When Be5SeS4 (space group R3m) is calculated with HSE06+D3, the computed least direct gap is 5.36 eV, the computed band gap with spin-orbit coupling is 3.58 eV, the density is 2.93 g/cm³ and the energy above competing phases is 16 meV/atom.

When PdAg2 (space group C2/m) is calculated with r2SCAN, the energy of formation is -0.07 eV per atom.

When Sr9Y2Bi2Se9 (space group C2/m) is calculated with r2SCAN, the density is 5.09 g/cm³, the energy above competing phases is 56 meV/atom and the cohesive energy is 4.44 eV/atom.

When TlTaO4 (space group P2/c) is calculated with r2SCAN, the density is 9.68 g/cm³, the energy above competing phases is -27 meV/atom and the cohesive energy is 5.72 eV/atom.

We ran RPBE on a (1 1 1)-oriented surface of MoNi20Zn2B6 (space group Fm-3m) and found that its adsorption energy of CO by RPBE is -1.54 eV.

We ran r²SCAN, against HSE06's band edges on interstitial H in Cu4Al4TeS7 (space group Pm) and found that its defect's donor level, below the conduction-band bottom is 1.65 eV, its defect's acceptor level, above the valence-band top is 0.74 eV, its defect's deepest level, from the nearer band edge is 0.74 eV and its formation energy of interstitial H⁺ at the valence-band top, from H2 gas is 1.10 eV.

We ran r2SCAN on MnSc4AlNb6O24 (space group P-1) and found that its lead of parallel spins over the best other order is -17 meV per magnetic atom.

We ran r²SCAN+rVV10 on the (111) surface of Ba6RuPo2 (space group Fm-3m) and found that its surface energy is 0.31 J/m².

When Y7ScO12 (space group C2/c) is calculated with r2SCAN, the bulk modulus is 151 GPa.

When Sc2Zr3C2O4 (space group P-3m1) is calculated with r2SCAN, the density is 5.67 g/cm³, the energy above competing phases is 73 meV/atom, the cohesive energy is 7.29 eV/atom and the states at Fermi level is 0.12 per eV per atom.

We ran an estimate of Ce³⁺'s light (r²SCAN+U ΔSCF and a learned potential's force constants, scaled to measurement) on Ca3Ta4O12F2 (space group R-3m) and found that its estimated energy of Ce³⁺'s 5d-4f emission is 3.38 eV.

When a (0 0 1)-oriented surface of Ni45IrTe32 (space group Pm) (slab: large) is calculated with r2SCAN, the adsorption energy of H by r2SCAN is -0.46 eV, the adsorption energy of S by r2SCAN is 0.47 eV and the adsorption energy of H less that of S by r2SCAN is -0.93 eV.

We ran r2SCAN on a (1 1 0)-oriented surface of RaTaO3 (space group Pm-3m) and found that its surface energy is 1.26 J/m².

We ran r2SCAN on β-MoSi2 (space group P6222) and found that its energy of formation is -0.44 eV per atom. Measurements on MoSi2 (I4/mmm) find a formation enthalpy of -31 kcal/mol (298 K).

When Sr2Nb2O7 (space group Cmc21) is calculated with r2SCAN, the density is 5.15 g/cm³, the energy above competing phases is -9 meV/atom and the cohesive energy is 6.50 eV/atom. As measured, it has a density of 5.206 g/cm³ (from XRD lattice parameters).

We ran DD-RSH-CAM, as a correction to r²SCAN+rVV10 on a (0 0 1)-oriented surface of CsBa3(CN2)(N3)F4 (space group Cmme) and found that its ionisation energy by DD-RSH-CAM is 3.42 eV and its electron affinity by DD-RSH-CAM is -2.52 eV.

We ran r2SCAN on ZnUO4 (space group Cmmm) and found that its density is 8.13 g/cm³, its energy above competing phases is -4 meV/atom and its cohesive energy is 5.76 eV/atom.

We ran r2SCAN on a neutral vacancy on the Te sublattice (V_Te) in BaYCuTe3 (space group Cmcm) and found that its change of the net moment by a vacancy is 0.00 μB.

We ran HSE06 on ZnMoTeO6 (space group P21212) and found that its energy of formation is -1.52 eV per atom.

When KNi2O4 (space group P21/m) is calculated with r²SCAN+U (remark: the magnetic order is undecided), the net moment is 0.14 μB per atom.

When Cd15Ga16SnO16N16 (space group P1) is calculated with HSE06, the energy of formation is -0.78 eV per atom.

When Al2(CN2)3 (space group R-3c) is calculated with HSE06, the computed band gap is 4.21 eV.

We ran r2SCAN on a (1 1 0)-oriented surface of Mn2C (space group Pnnm) and found that its surface energy is 1.95 J/m².

We ran r2SCAN on LuMgCu4 (space group F-43m) and found that its volume is 14.9 Å³ per atom.

When B9C3N8 (space group P-4m2) is calculated with r2SCAN, the energy of formation is -1.00 eV per atom.

We ran the study of a defect in HSE06 (with r²SCAN's lattice and size correction) on a vacancy on the N sublattice (V_N) in ZnAlSiN3 (space group P21) and found that its defect's donor level by HSE06, below the conduction-band bottom is 1.43 eV, its defect's acceptor level by HSE06, above the valence-band top is 3.94 eV and its distance of the anion vacancy's deepest level from a band edge, by HSE06 is 1.43 eV.

When Sr3LaAlNb4SiO14 (space group P21) is calculated with HSE06, the computed least direct gap is 2.50 eV.

When ScIn2W4N6 (space group R-3m) is calculated with r²SCAN+rVV10 (remark: the magnetic order is undecided), the largest atomic moment is 0.19 μB, the magnetisation is 0.04 T, the size of the spin polarisation at Fermi level is 13 % and the lead of parallel spins over the best other order is 2.4 meV per magnetic atom.

We ran r²SCAN+rVV10 on rocksalt MgS and found that its bulk modulus is 82 GPa. Measurements on it find a bulk modulus of 78.9 GPa (powder, high-pressure equation of state).

When Sc3MgCu4 (space group Im-3m) is calculated with r2SCAN, the energy of formation is -0.20 eV per atom.

We ran r2SCAN on Tm3Ni6Zn2 (space group Im-3m) (remark: 4f levels left out) and found that its computed band gap is 0.00 eV.

When Mn4AlBi2Sb2 (space group P42/m) is calculated with r2SCAN, the bulk modulus is 45 GPa.